Computed values

Compound; Space group; System; experiment; Method; Remark; Result
PbSi2N4; Pm; at 10 GPa; -; HSE06@PBE; -; calculated direct gap Eg,dir 1.838 eV
SSn3Te2; P-3m1, no. 164; -; -; GGA-PBE; -; V/N 30.0 Å3/atom
CsI3Sr; Pm-3m, no. 221; -; -; GGA-PBE; doubtful; hole effective mass (harmonic mean over directions) 1.304 m_e
Li2O6SbTa; R3, no. 146; under an applied pressure of 9 GPa; -; GGA-PBE; -; "lattice parameter a 5.073 Å; lattice parameter c 13.62 Å; D_calc 6.773 g/cm^3; mean distance to the closest neighbouring atom 1.942 Å; shortest Sb–neighbor distance in the first coordination shell 1.959 Å; maximum distance from Sb to its first-shell neighbors 2.008 Å"
anti-Ruddlesden-Popper Ca4OSb2; I4/mmm, no. 139; under biaxial strain of -2% in the (001) plane; unstrained Ca4OSb2 (I4/mmm): volume 25.53 Å³/atom (diffraction); PET-OMat-S (machine-learned potential); -; V/N 25.3 Å3/atom
SeTeW; P63mc, no. 186; -; -; HSE06@PBE; -; calculated direct gap Eg,dir 1.752 eV
AsLi3; P63/mmc, no. 194; at the lattice parameters of Li3Sb; -; GGA-PBEsol; -; "shear modulus (VRH average) 16.88 GPa; Hill Young's modulus EH 36.93 GPa; elastic constant C11 39.47 GPa; elastic constant C12 8.56 GPa; elastic constant C13 -2.75 GPa"
SiTa; I-4m2, no. 119; -; -; DFT-LDA; -; V/N 16.1 Å3/atom
orthorhombic TiNiSi; Pnma; -1.5% uniaxial strain along [010]; -; GGA-PBE; -; "maximum distance from Si to its first-shell neighbors 2.627 Å; mean transverse normal strain 0.486 %"
B2 RuZr; Pm-3m, no. 221; under an applied pressure of 4 GPa; RuZr (Pm-3m) at ambient pressure: volume 17.16 Å³/atom (diffraction); PET-OMat-S (machine-learned potential); -; V/N 17.1 Å3/atom
GeS4Y2; I-4m2, no. 119; ε_[001] = +0.75%, uniaxial; -; HSE06@PBE; -; calculated bandgap energy 1.91 eV
GeO6Si2; C222, no. 21; under biaxial strain of +2% in the (100) plane; -; DFT-LDA; -; calculated bandgap energy 4.27 eV
Br5Na2Rb3; I4/mmm, no. 139; under biaxial strain of +4.5% in the (001) plane; -; HSE; -; calculated direct gap Eg,dir 4.821 eV
HfO4Zr; P-4m2, no. 115; under an applied pressure of 3 GPa; -; GW (G0W0 from PBE); -; calculated bandgap energy 5.95 eV
CGeSiSn; Pmm2, no. 25; under an applied pressure of 4 GPa; -; DFT-LDA; -; "electronic density of states near the Fermi level (within about 0.2 eV) 0.271 states/eV per atom; Fermi velocity averaged over the Fermi surface 8.331 10⁵ m/s"
O1-NiO2; P-3m1; +1.5% biaxial strain in the (0001) plane; -; PBE+D3(BJ); -; "lattice parameter a 2.861 Å; D_calc 4.914 g/cm^3; mean distance to the closest neighbouring atom 1.893 Å; shortest O–neighbor distance in the first coordination shell 1.893 Å; maximum distance from O to its first-shell neighbors 1.893 Å"
cubic BaZrO3; Pm-3m; -0.8% uniaxial strain along [110]; -; rigid-ion Morse (force field); -; "strain energy per atom 0.709 meV per atom; σ (uniaxial, tension positive) -1.923 GPa"
LiInO2; I41/amd; -1.2% biaxial strain in the (001) plane; -; PET-OMAD-S (machine-learned potential); -; "strain energy per atom 2.371 meV per atom; average in-plane stress (tensile positive) -2.875 GPa"
O5VW; Amm2, no. 38; -; -; DFT-LDA; -; formation energy per atom -2.51 eV atom⁻¹
Hg3Zn5S8; P3m1; +2% biaxial strain in the (0001) plane; -; HSE06@PBE; -; calculated direct gap Eg,dir 1.445 eV
Al3In3Lu2; Pmm2, no. 25; at the lattice parameters of Lu2In3Ga3; -; WC; -; calculated bandgap energy 0.00 eV
O3Te; R-3c, no. 167; under an applied pressure of 5 GPa; -; HSE06@PBE; -; calculated direct gap Eg,dir 2.709 eV
3R-CuLaO2; -; -; -; r²SCAN; -; calculated direct gap Eg,dir 2.752 eV
L21 Cu2InLa; -; -; -; r²SCAN; -; lowest zone-centre optic mode frequency (negative when imaginary) 78.86 cm-1
SeSn; -; two-dimensional structure, strained -2% along both in-plane axes; -; GGA-PBEsol; doubtful: the k-points may have missed a band edge, or a crossing of bands; CBM depth below vacuum 3.35 eV
BaCaMn2O6; P4/mmm, no. 123; -; -; GGA-PBE; not the ground state; "total density of states (TDOS) at EF 0.188 states/eV per atom; spin polarization near the Fermi level 99.82 %; largest atomic spin magnetic moment 2.390 Bohr magnetons"
AlIn2N4Sc; P4mm, no. 99; -; -; optB88-vdW; doubtful: it includes the strain energy of another functional's geometry; formation energy per atom -0.86 eV atom⁻¹
HfN2V; P-6m2, no. 187; -; -; PET-OMat-S (machine-learned potential); -; "shear modulus (VRH average) 198.5 GPa; Hill Young's modulus EH 483.9 GPa; elastic constant C11 551.5 GPa; elastic constant C12 122.4 GPa; elastic constant C13 136.2 GPa; elastic constant C33 705.4 GPa"
In5P2Sb3; R3m; -2.25% biaxial strain in the (11-20) plane; -; GGA-PBEsol; -; "strain energy per atom 9.188 meV per atom; average in-plane stress (tensile positive) -2.137 GPa"
WMoSe4; P-3m1; at 1.5 GPa; WMoSe4 (alloy, P63/mmc) at ambient pressure: smallest direct gap 1.6 eV (80 K, reflectance); HSE06@PBE; -; calculated direct gap Eg,dir 1.953 eV
GePt8Si7; Cm, no. 8; -; -; r²SCAN; doubtful: it includes the strain energy of another functional's geometry; formation energy per atom -0.66 eV atom⁻¹
CoMoZn2; P4/mmm, no. 123; [001]–[110] shear strain: +6.75%; -; RPBE; -; net magnetic moment μ 0.42 Bohr magnetons per atom